{"compound": "defect chalcopyrite mercury gallium sulfide", "space_group": "I-4, #82", "method": "DFT (r2SCAN)", "ΔEf [eV per atom]": -0.7}
{"compound": "copper magnesium vanadium oxide CuMg4V2O10", "space_group": "C2/m, #12", "method": "hybrid DFT (HSE06)", "ΔEf [eV per atom]": -2.4}
{"compound": "Ru2Pd3Sb5", "space_group": "P-1", "method": "r²SCAN+rVV10", "ΔEf [eV per atom]": -0.3}
{"compound": "ScHfC2N5", "space_group": "P21/m, #11", "method": "r²SCAN+rVV10", "ΔEf [eV per atom]": -1.0}
{"compound": "NiHf2GeTe5", "space_group": "P-3m1", "method": "r²SCAN+rVV10", "ΔEf [eV per atom]": -0.7}
{"compound": "yttrium copper zirconium sulfide YCuZrS4", "space_group": "Imma, #74", "method": "DFT (r2SCAN)", "ΔEf [eV per atom]": -1.7}
{"compound": "beryllium nickel oxide Be5NiO4", "space_group": "P-4m2, #115", "method": "DFT (r2SCAN)", "ΔEf [eV per atom]": -2.2}
{"compound": "Ti3Li2NaH3F18", "space_group": "P1, #1", "method": "DFT (r2SCAN)", "ΔEf [eV per atom]": -3.1}
{"compound": "sodium tin telluride NaSnTe", "space_group": "P-3m1, #164", "method": "optB86b-vdW", "ΔEf [eV per atom]": -0.4}
{"compound": "lithium tin telluride Li4SnTe4", "space_group": "Cmcm, #63", "method": "HSEsol", "ΔEf [eV per atom]": -0.8}
{"compound": "KFeO2", "space_group": "Pna21", "method": "r²SCAN+U", "ΔEf [eV per atom]": -1.8, "lab value": "KFeO2 (Pbca): formation enthalpy -691 kJ/mol (298 K, thermochemical tables)"}
{"compound": "Sn3Pb5TiRb2Cs10S4", "space_group": "P1, #1", "method": "r²SCAN+rVV10", "ΔEf [eV per atom]": -0.8}
{"compound": "lutetium copper oxide LuCu7O12", "space_group": "Im-3, #204", "method": "DFT (r2SCAN)", "ΔEf [eV per atom]": -1.0}
{"compound": "yttrium monocarbide (YC)", "space_group": "I-42d, #122", "method": "r²SCAN+rVV10", "ΔEf [eV per atom]": -0.4}
{"compound": "Ta2Mn", "space_group": "I4/mmm", "method": "DFT (r2SCAN)", "ΔEf [eV per atom]": -0.1}
{"compound": "strontium lanthanum zinc oxide SrLa2ZnO5", "space_group": "P4/mbm, #127", "method": "DFT (r2SCAN)", "ΔEf [eV per atom]": -2.9}
{"compound": "scandium gallium oxide Sc3GaO4", "space_group": "P21/c, #14", "method": "DFT (r2SCAN)", "ΔEf [eV per atom]": -3.2}
{"compound": "Cu2O5Se", "space_group": "C2/m, #12", "method": "r²SCAN+rVV10", "ΔEf [eV per atom]": -0.7}
{"compound": "LaLuMgAl", "space_group": "F-43m", "method": "DFT (r2SCAN)", "ΔEf [eV per atom]": -0.3}
{"compound": "aluminum tin tantalum oxide AlSnTaO6", "space_group": "Pnc2, #30", "method": "r²SCAN+rVV10", "ΔEf [eV per atom]": -2.8}
{"compound": "cobalt rhodium silicide Co3RhSi2", "space_group": "Pmn21, #31", "method": "DFT (r2SCAN)", "ΔEf [eV per atom]": -0.4}
{"compound": "PdCoCrSrP3", "space_group": "P21/m, #11", "method": "DFT (r2SCAN)", "ΔEf [eV per atom]": -0.6}
{"compound": "manganese copper zinc phosphide MnCuZnP2", "space_group": "Pmc21, #26", "method": "r²SCAN+rVV10", "ΔEf [eV per atom]": -0.2}
{"compound": "Ti2RuO", "space_group": "C2/m", "method": "DFT (r2SCAN)", "ΔEf [eV per atom]": -1.7}